DFT results

DFT (r2SCAN) predicts that tetragonal HfNb5CrN7 (I4mm) has a cell volume per atom of 10.7 Å^3/atom.
DFT (PBEsol) gives hexagonal Hf6NiGa2 (P-62m) an electronic density of states near the Fermi level (within about 0.2 eV) of 1.027 states/eV per atom.
hybrid DFT (HSE06) predicts that orthorhombic Ba2ZnBi2 (Ibam) (+1.2% [010] uniaxial strain) has a calculated energy gap of 0.61 eV.
BEEF-vdW gives hexagonal Sc4GaC2Sb (P-6m2) a formation energy per atom of -0.67 eV per atom.
r²SCAN+D3(BJ) predicts that monoclinic C8H6N2S6 (P2_1/c) (external pressure of 0.5 GPa) (remark: without LO-TO splitting) has a top zone-centre optical mode of 3173 cm-1.
DFT (PBEsol) predicts that scheelite LuVO4 (-3.6% (110) biaxial strain) has an elastic strain energy of 18.76 meV/atom and an avg. in-plane stress (+ = tension) of -6.651 GPa.
MACE-MPA-0 (machine-learned potential) gives TiW6Al (P4/mmm) (remark: without LO-TO splitting) a top zone-centre optical mode of 307 cm-1.
hybrid DFT (HSE06) gives monoclinic BiCrBr6 (C2) a conduction-band effective mass of 1.59 mₑ.
DFT (r2SCAN) gives Mg3YTe4 (Cmmm) (+3% biaxial strain in the (001) plane, other dimensions held) an electronic density of states near the Fermi level (within about 0.2 eV) of 0.380 states/eV per atom, an elastic strain energy of 16.48 meV/atom and an avg. in-plane stress (+ = tension) of 3.002 GPa.
DFT (PBEsol) predicts that hexagonal W3GaC2 (P6_3/mmc) (-2.4% (0001) biaxial strain) has an electronic density of states near the Fermi level (within about 0.4 eV) of 0.640 states/eV per atom, an elastic strain energy of 19.68 meV/atom and an avg. in-plane stress (+ = tension) of -9.784 GPa.
PBEsol+DMFT gives tetragonal BaCrS2 (P4/nmm) (-3% (001) biaxial strain) a maximum PM-phase persistent d-shell moment of 3.668 μB and a maximum instantaneous local moment of a d shell of 3.828 μB.
TPSS predicts that tetragonal MnZn (P4/mmm) has a cell volume per atom of 12.8 Å^3/atom. Experiment gives MnZn (Pm-3m) a volume of 14.47 Å³/atom (diffraction).
hybrid DFT (HSE06) predicts that monoclinic MgZn3Se4 (C2/m) has a formation energy per atom of -0.75 eV per atom.
HSE06+D3(BJ) gives monoclinic TaPtS4 (P2/m) (external pressure of 0.5 GPa) a cell volume per atom of 18.4 Å^3/atom.
HISS gives La10Ag8ZnAu (I4/mmm) an electronic density of states near the Fermi level (within about 0.4 eV) of 0.717 states/eV per atom.
MACE-MPA-0 (machine-learned potential) gives orthorhombic Ti5Ga6 (Cmmm) a cell volume per atom of 15.8 Å^3/atom.
DFT (PBEsol) gives guanajuatite (Bi2Se3) (-1.5% (001) biaxial strain) (remark: doubtful) a directionally averaged hole effective mass (harmonic mean) of 0.314 mₑ. Experiment gives unstrained Bi2Se3 (R-3m) a hole mass of 0.12 m_e.
HSE06+D3 predicts that trigonal Ga5Al3TeSe7 (P3m1) ((0001)-plane biaxial strain: -2.25%, cell clamped out of plane) has a calculated energy gap of 0.81 eV.
DFT (r2SCAN) gives rhombohedral GaBiO (R-3m) a D_calc of 8.895 g/cc, an average distance from each atom to its closest neighbor of 2.411 Å, a lattice parameter a of 3.366 Å, a c of 33.64 Å and an average of the 4 shortest interatomic distances from the Ga site of 2.045 Å.
DFT (PBEsol) predicts that kullerudite (NiSe2) has an electronic density of states near the Fermi level (within about 0.2 eV) of 0.591 states/eV per atom, an isotropic shear modulus μ (Hill approximation) of 36.00 GPa, a Young's modulus (Voigt–Reuss–Hill average) of 97.36 GPa, a ν_H of 0.352, a longitudinal wave velocity of the polycrystalline aggregate of 4.766 km/s and a transverse wave speed c_T in a polycrystalline solid of 2.276 km/s.
DFT (PBEsol) gives monoclinic RbInI4O12 (C2) a calculated energy gap of 3.04 eV.
r²SCAN+SOC predicts that cubic Pt2Li (Fd-3m) has a formation energy per atom of -0.43 eV per atom.
MACE-MPA-0 (machine-learned potential) gives Sc3Ir2Ag3 (P-62m) a cell volume per atom of 18.7 Å^3/atom.
DFT (PBEsol) gives hexagonal TaRh3 (P6_3/mmc) a cell volume per atom of 14.2 Å^3/atom. Experiment gives TaRh3 (Pm-3m) a volume of 14.38 Å³/atom (diffraction).
DFT (r2SCAN) predicts that Mg2Zr2PdPtIn2 (P-4m2) has a formation energy per atom of -0.56 eV per atom.
PET-OMat-S (machine-learned potential) predicts that cubic NbAu2 (Fd-3m) has a longitudinal wave velocity of the polycrystalline aggregate of 3.666 km/s, a transverse wave speed c_T in a polycrystalline solid of 1.589 km/s and an elastic-constant Debye temperature T_D of 202.1 K.
SOGGA gives tetragonal Sr4Hg5La (P4/mmm) an electronic density of states near the Fermi level (within about 0.2 eV) of 0.676 states/eV per atom.
hybrid DFT (HSE06) gives orthorhombic Mn3Co2PtNi2 (Fmm2) (remark: doubtful: the cells may be in different spin or electronic states, so their differences needn't come from the stated change) an electronic density of states near the Fermi level (within about 0.4 eV) of 0.310 states/eV per atom and a maximum local spin moment of 3.987 μB.
DFT (r2SCAN) gives tetragonal Mn5AlSi4 (P4/mmm) a cell volume per atom of 11.6 Å^3/atom.
hybrid DFT (HSE06) predicts that BaCa3Rh6Cu2 (R3m) has an electronic density of states near the Fermi level (within about 0.4 eV) of 0.633 states/eV per atom.
rev-vdW-DF2 predicts that trigonal TaSn3S7Te (P3m1) has an electronic density of states near the Fermi level (within about 0.4 eV) of 0.398 states/eV per atom.
DFT (r2SCAN) gives monoclinic In2Ga2ZnCuO8 (Pm) (+2% [010] uniaxial strain) a magnetic moment of 0.07 Bohr magnetons per atom.